Simulation summary

DFT (r2SCAN) run on monoclinic Zr5NbC5 [#12], (100) surface plane, 4.9 Å thick finished: average distance from each atom to its closest neighbor = 2.222 Å, slab thickness d between the centres of the outermost atoms = 3.459 Å, minimum atomic pair distance r_min = 2.202 Å
DFT (r2SCAN) run on trigonal CaScCu2Ga2 [#164], neutral Ca vacancy, supercell of 36 atoms finished: D(E) averaged from about 0.4 eV below to about 0.4 eV above EF = 0.511 states/eV per atom
GAM run on cubic Zr4Rh4Sb3As [#215] finished: polycrystalline P-wave velocity = 5.029 km s⁻¹, speed of sound (shear waves, polycrystal) = 2.730 km s⁻¹, Debye temperature (elastic) = 330.6 K
rVV10 run on monoclinic Sn4SSe7 [#8], free-standing 2D crystal, 2-layer (remark: doubtful) finished: electron affinity (EA) = 5.52 eV
DFT (LDA) run on monoclinic In3Ga3P2Sb4 [#8], Cd substitutional on In (site 1 of 3), on 1 of 9 sublattice sites finished: D(E) averaged from about 0.4 eV below to about 0.4 eV above EF = 0.162 states/eV per atom
rVV10 run on TaW3S2Se6 [P-6m2], Sb substituting for Se (site 1 of 3), 1 in 18 finished: D(E) averaged from about 0.4 eV below to about 0.4 eV above EF = 0.230 states/eV per atom
DFT (PBEsol) run on triclinic CrW5Os2S8 [#1] finished: bulk elastic modulus = 182 GPa
DFT (PBEsol) run on α-B [#166], Cr on a lattice site (7-fold site), on 1 of 48 sublattice sites finished: total spin moment ms of the cell = 3 μ_B, maximum local spin moment = 2.241 μ_B
DFT (LDA) run on cubic AgBC4N4 [#215], Ga substitutional on N, on 1 of 16 sublattice sites (remark: doubtful: it includes the strain energy of another functional's geometry) finished: ΔE_sub = 4.55 eV
DFT (r2SCAN) run on monoclinic Hg2Zn3Se5 [#8], Fe substitutional on Zn (site 1 of 3), on 1 of 9 sublattice sites finished: ΔE_sub = 1.17 eV
DFT (r2SCAN) run on hexagonal CsLiMoO4 [#173] (remark: doubtful) finished: reciprocal of the direction-averaged inverse hole effective mass = 6.412 m0
HISS run on tetragonal GaAl4N2P3 [#119], (100) surface plane, 5.4 Å thick finished: electron affinity (EA) = 4.66 eV
DFT (PBEsol) run on spinel Ni2GeO4, Sb substitutional on Ni, on 1 of 8 sublattice sites finished: total spin moment ms of the cell = 13 μ_B, maximum local spin moment = 1.536 μ_B
HSEsol run on hexagonal ScZrIn [#194], Pb substitutional on In, on 1 of 12 sublattice sites (remark: doubtful: the cells may differ in a second way, such as a distortion that only some of them made, so their differences needn't come from the stated change) finished: D(E) averaged from about 0.4 eV below to about 0.4 eV above EF = 0.782 states/eV per atom
DFT (PBEsol) run on monoclinic Mn3Co2 [#15], (001) surface plane, 8.7 Å thick (remark: doubtful) finished: calculated electronic band gap = 0.00 eV
DFT (LDA) run on monoclinic SrAgBiSe3 [#11], (010) surface plane, 6.3 Å thick finished: ionization energy = 5.00 eV
BLYP run on monoclinic CsKLi2Cd2O4 [#8] finished: formation enthalpy = -1.45 eV per atom
hybrid DFT (HSE06) run on RuIrCuAl [P4mm] (remark: doubtful: it includes the strain energy of another functional's geometry) finished: formation enthalpy = -0.22 eV per atom
hybrid DFT (HSE06) run on orthorhombic GeSe [#44], (100) surface plane, 11.3 Å thick finished: calculated electronic band gap = 1.40 eV [measured: bulk GeSe (Pnma): band gap = 1.13 eV (single crystal, room-temperature absorption)]
DFT (r2SCAN) run on Ti2GaC [R3m], (11-20) surface, 9.1 Å film finished: average distance from each atom to its closest neighbor = 2.202 Å, slab thickness d between the centres of the outermost atoms = 7.564 Å, minimum atomic pair distance r_min = 1.995 Å
hybrid DFT (HSE06) run on ZrWN2 [P-6m2], neutral W-on-Zr antisite, 32-atom cell finished: D(E) averaged from about 0.4 eV below to about 0.4 eV above EF = 0.310 states/eV per atom
DFT (LDA) run on Mg6RhBi2 [P-62m], (10-10) surface, 21.1 Å film (remark: doubtful: it includes the strain energy of another functional's geometry) finished: γ_surf = 0.54 J/m2
DFT (r2SCAN) run on tetragonal CeRuSi3 [#107], (100) surface plane, 6.2 Å thick finished: D(E) averaged from about 0.2 eV below to about 0.2 eV above EF = 1.232 states/eV per atom
DFT (PBEsol) run on monoclinic ZrTi2TaN4 [#10], F substitutional on N (next to 2 Ta, 3 Ti and 1 Zr), on 1 of 16 sublattice sites finished: ΔE_sub = -0.01 eV
r2SCAN+rVV10 run on La2Co5B4 [Fmmm], Fe substituting for Co (site 2 of 3), 1 in 15 finished: ΔE_sub = 0.36 eV
PBEsol+SOC run on CaMnIrGe2 [I-4m2], (100) surface, 4.0 Å film finished: workfunction = 3.63 eV
DFT (PBEsol) run on tetragonal NbPt12Al3 [#123], Si substitutional on Al (site 2 of 2), on 1 of 6 sublattice sites finished: ΔE_sub = 1.27 eV
r2SCAN+rVV10 run on KNa2VO4 [I-42m], (100) surface, 5.7 Å film finished: γ_surf = 0.62 J/m2
DFT (PBEsol) run on orthorhombic InAlBSb3 [#44] finished: min. optical phonon freq. at Γ (imag. as negative) = 36.80 cm-1
PET-OMat-S+D3(BJ) (machine-learned potential) run on tetragonal Cs2MoOBr5 [#107], (100) surface plane, 3.7 Å thick finished: γ_surf = 0.16 J/m2
BLYP run on monoclinic MgHf2S4 [#12] finished: D(E) averaged from about 0.2 eV below to about 0.2 eV above EF = 0.404 states/eV per atom
DFT (r2SCAN) run on tetragonal Ir2ZnAl [#123], Mn substitutional on Ir, on 1 of 16 sublattice sites (remark: doubtful: it includes the strain energy of another functional's geometry) finished: ΔE_sub = 0.40 eV